- C1 Si7 [P-43m], uniaxial strain ∥ [001]: +1%: GFN1-xTB (tight binding) D(E) averaged from about 0.2 eV below to about 0.2 eV above EF 0.142 states/eV per atom, total energy per atom referenced to zero strain 0.604 meV per atom, longitudinal stress in uniaxial tension (+) or compression (−) 0.998 GPa
- Al1 Ga4 In1 N6 [Cm], (010) biaxial strain, ε = +1%: PET-OMat-S (machine-learned potential) atomic volume 12 Å^3/atom
- Co1 Fe1 Ni2 [P4mm]: GGA-PBE a 2.488 Å, c-axis lattice parameter 7.169 Å, density 8.685 g/cc, mean nearest-neighbor separation 2.476 Å, minimum first-shell distance around Ni 2.464 Å, d_max from Ni to its first coordination shell 2.516 Å
- hexagonal CrSi2: SevenNet-0 (machine-learned potential) (remark: without LO-TO splitting) highest Γ-point phonon frequency 356 cm⁻¹; vs measured: highest zone-centre phonon 456 cm⁻¹ (the highest Raman-active mode, at 295 K, by Raman spectroscopy, on a single crystal)
- As1 Sb3 [Cm], (100) biaxial strain, ε = +1%: rVV10 (remark: doubtful) D(E) averaged from about 0.2 eV below to about 0.2 eV above EF 0.063 states/eV per atom
- Cu6 Ni1 Pt1 [Fm-3m]: vdW-DF-cx computed Eg 0.0 eV
- SrBaZr2O6 [P4/mmm]: AM05 atomic volume 14 Å^3/atom
- antifluorite K2OsBr6, uniaxial strain ∥ [001]: -2%: PET-OMat-S (machine-learned potential) atomic volume 32 Å^3/atom; vs measured: unstrained K2OsBr6 (Fm-3m): volume 30.35 Å³/atom (diffraction)
- N5 Nb2 Ta2 V1 [Imm2], under 6 GPa: GGA-PBEsol d_max from V to its first coordination shell 2.170 Å, relative volume change -1.702 %
- Co [Fm-3m], FM ordering: DFT-LDA D(E) averaged from about 0.4 eV below to about 0.4 eV above EF 1.309 states/eV per atom, spin polarization near the Fermi level -43.33 %, maximum site-projected spin moment 1.538 μ_B; vs measured: Co (cubic close-packed (fcc), nanocrystalline, Fm-3m): ordered moment 1.8 μB (film, 21.6 nm, for Co, 300 K, SQUID magnetometry)
- BaAl2SnO6 [I-42m]: PBE0@PBE computed Eg 3.0 eV
- ordered CsCdCl1.5Br1.5 [P-6m2], (10-10) biaxial strain, ε = +1%: PET-OMAD-S (machine-learned potential) total energy per atom referenced to zero strain 0.602 meV per atom, mean biaxial stress (tension positive) 0.292 GPa
- B2 TiZn: GGA-PBE (remark: without LO-TO splitting) highest Γ-point phonon frequency 224 cm⁻¹
- hexagonal-diamond Ge: r²SCAN atomic volume 23 Å^3/atom; vs measured: Ge (Fd-3m): volume 22.63 Å³/atom (298 K, diffraction)
- CdSn2ZnO4 [Imm2], at 3 GPa: rev-vdW-DF2 computed Eg 0.5 eV
- Cd6S5Se [Cm], +1% biaxial strain in the (001) plane: GGA-PBEsol d_max from Se to its first coordination shell 2.631 Å, lattice strain perpendicular to the (001) planes -1.253 %